Calculated properties

| Crystal | Space group | observed | Functional | Calculated electronic band gap [eV] |
|---|---|---|---|---|
| Tl2Cu2SnS4 | Ibam | band gap 1.4 eV (powder) | HSE06 hybrid DFT | 1.04 |
| rhombohedral Ra2SrMoO6 (radium strontium molybdenum oxide) | R-3 | - | HSE06 hybrid DFT | 3.53 |
| tetragonal BaCdSnTe4 (barium cadmium tin telluride) | I-4 | - | r2SCAN meta-GGA | 0.75 |
| orthorhombic ordered TlBr0.5Cl0.5 | Amm2 | - | HSE06 hybrid DFT | 2.80 |